DFT results

| crystal | symmetry | case | functional | remark | computed band gap [eV] | measured |
|---|---|---|---|---|---|---|
| VNi5 | C2/m | on the lattice of NbNi5 | DFT (r2SCAN) | - | 0.00 | - |
| SiGe | P6̄m2, No. 187 | under biaxial strain of +1.5% in the (101̄0) plane, other dimensions fixed | DFT (LDA) | - | 0.23 | Si0.5Ge0.5 (alloy, amorphous): optical gap 1.43 eV (film, hydrogenated a-Si,Ge:H, about 50 at.% Ge, magnetron sputtered, Tauc plot) |
| B₂AsBi | R3m, No. 160 | uniaxial [112̄0] strain of +2% | DFT (r2SCAN) | doubtful: the gap is so narrow that the bands may be crossed or inverted | 0.06 | - |
| PtSe₅SF₂ | P1, No. 1 | keeping the NiSe₅SF₂ lattice | vdW-DF2 | - | 0.94 | - |
| In₂Ga₂AsSb₃ | R3̄m, No. 166 | uniaxial [0001] strain of -2.25% | r2SCAN+SOC | - | 0.00 | - |
| Sr₂GeS₃ | C2/c, No. 15 | keeping the Sr₂SnS₃ lattice | evGW0@PBEsol | - | 3.34 | - |
| Y3PSb2 | P-3m1 | - | hybrid DFT (HSE06) | - | 0.00 | - |
| TiNAt | Pmmn | on the lattice of HfNAt | DFT (LDA) | - | 0.00 | - |
| C₁₆H₁₁BrO | P2₁/c, No. 14 | under an applied pressure of 1.5 GPa | HSE06+D3 | - | 2.59 | - |
| PtPd3P | C2/m | +2% biaxial strain in the (001) plane, other dimensions held | hybrid DFT (HSE06) | - | 0.00 | - |
| Sc4RuCo | I422 | at 2 GPa | hybrid DFT (HSE06) | - | 0.00 | - |
| Re3Pt | Pm-3m | - | DFT (PBEsol) | - | 0.00 | - |
| LiMnBi | P4/nmm | - | WC | not the ground state | 0.00 | - |
| CaMn₂P₂ | I4/mmm, No. 139 | FM state | SOGGA11 | - | 0.00 | - |
| Ba₃IrO₆ | Fm3̄m, No. 225 | - | r2SCAN-L | - | 0.22 | - |
| C₃₄H₂₄Se₂ | C2/c, No. 15 | - | DFT (LDA) | - | 0.70 | - |
| C₁₄H₁₄N₄O₆ | P1̄, No. 2 | - | RS-DDH | - | 5.00 | - |
| ZnB₂SiO₆ | R3̄, No. 148 | - | hybrid DFT (HSE06) | - | 7.30 | - |
| chalcopyrite silver thioaluminate | - | under biaxial strain of -1% in the (100) plane | B1WC | - | 3.03 | unstrained AgAlS2 (I-42d): band gap 3.19 eV (single crystal, 300 K, thermoreflectance) |
| hafnium germanate | Cmmm, No. 65 | - | GW (G0W0 from PBE) | - | 3.29 | - |
| Pb₂CdS₃ | I4/mmm, No. 139 | under biaxial strain of +0.5% in the (110) plane | hybrid DFT (HSE06) | - | 0.88 | - |
| InAl6BN8 | P3m1 | - | DFT (LDA) | - | 1.47 | - |
| Y₂CuAgSe₄ | C2/m, No. 12 | C2/m-ordered, unlike-pair fraction 0% | DFT (r2SCAN) | - | 1.37 | - |
| CuZnHgBTe₄ | I4̄, No. 82 | - | DFT (r2SCAN) | - | 0.56 | - |
| V₆SnPb | Pm3̄, No. 200 | - | MS-PBEl | - | 0.00 | - |
| MgHg4Se2Te3 | R3m | - | TASK | - | 0.00 | - |
| Cd₂Zn₄S₅Se | P3m1, No. 156 | - | hybrid DFT (HSE06) | - | 1.65 | - |
| Al₃BNP₃ | Cm, No. 8 | under biaxial strain of -2% in the (010) plane | hybrid DFT (HSE06) | - | 1.09 | - |
| Ba2V2O5 | P4/mmm | - | HISS | - | 0.00 | - |
| As₄S₃Te₃ | Cm, No. 8 | keeping the Sb₄S₃Te₃ lattice | B3LYP | - | 1.08 | - |
| Pb₂LaNbO₆ | C2/m, No. 12 | - | DFT (LDA) | - | 1.88 | - |
| Fe₂CoMn₃ | P2/m, No. 10 | under biaxial strain of -0.5% in the (010) plane | hybrid DFT (HSE06) | - | 0.00 | - |